Measurements on PtFe (P4/mmm) find a volume of 13.80 Å³/atom (diffraction). Calculations on L10 PtFe (P4/mmm, no. 123) with HSE06+D3 yield a cell volume per atom of 13.6 Å³ per atom.
Experimentally, As2S3 (P21/c) has a volume of 23.38 Å³/atom (diffraction). Calculations on orpiment (As₂S₃) (P2₁/c, no. 14) with revPBE+D3 yield a cell volume per atom of 20.6 Å³ per atom.
In the lab, Rh3Zr (Pm-3m) shows a volume of 14.68 Å³/atom (diffraction). With PBE+D3, we obtain for L12 Rh₃Zr a cell volume per atom of 15.0 Å³ per atom.
In experiments on WNiO4 (P2/c), the volume is 10.65 Å³/atom (diffraction). With HSE06+D3, we obtain for monoclinic WNiO₄ (P2/c, no. 13) (remark: D3 may have made this false) a cell volume per atom of 10.5 Å³ per atom.
Measurements on La2O3 (Ia-3) find a volume of 18.62 Å³/atom (diffraction). Calculations on hexagonal La₂O₃ with vdW-DF2 yield a cell volume per atom of 17.6 Å³ per atom.
Experiment gives Al2O3 (R-3c) a volume of 8.47 Å³/atom (diffraction). With BLYP, we obtain for alpha-Al₂O₃ a cell volume per atom of 8.9 Å³ per atom.
With PBE+D3, we obtain for 1T-CrTe₂ (P3̄m1, no. 164) (remark: D3 may have made this false) a cell volume per atom of 24.1 Å³ per atom.
As measured, Bi3CsSe5 (Pnma) has a volume of 32.86 Å³/atom (293 K, diffraction). Calculations on orthorhombic Bi₃CsSe₅ (Pnma, no. 62) with DFT-HSE06 yield a cell volume per atom of 33.4 Å³ per atom.
Experiment gives KHF2 (I4/mcm) a volume of 13.68 Å³/atom (diffraction). With r2SCANh, we obtain for α-KHF2 (I4/mcm) a cell volume per atom of 13.2 Å³ per atom.
Experiment gives LaIr2 (Fd-3m) a volume of 18.92 Å³/atom (diffraction). With DFT-PBEsol, we obtain for LaIr2 (Fd-3m) a cell volume per atom of 18.6 Å³ per atom.
Experiment gives CrC6O6 (Pnma) a volume of 14.88 Å³/atom (11 K, diffraction). With HSE06+D3, we obtain for orthorhombic CrC₆O₆ (Pnma, no. 62) (remark: D3 may have made this false) a cell volume per atom of 15.1 Å³ per atom.
Calculations on pyrochlore La2Hf2O7 (Fd-3m) with DFT-PBE yield a cell volume per atom of 14.4 Å³ per atom.
Experiment gives V2Hf (Fd-3m) a volume of 16.97 Å³/atom (diffraction). Calculations on C15 V₂Hf with MACE-MPA-0 (a learned potential that was trained on PBE), at its own relaxed structure and not DFT's yield a cell volume per atom of 16.1 Å³ per atom.
When In2Li2GeS6 (Cc) is measured, the volume is 22.29 Å³/atom (296 K, diffraction). Calculations on monoclinic In₂Li₂GeS₆ (Cc, no. 9) with DFT-PBEsol yield a cell volume per atom of 22.2 Å³ per atom.
Calculations on Ca12Al14O33 (I-4) with vdW-DF3-opt2 yield a cell volume per atom of 14.6 Å³ per atom.
With PBE+D3, we obtain for hexagonal Sn₃Lu₅ (P6₃/mcm, no. 193) a cell volume per atom of 25.6 Å³ per atom.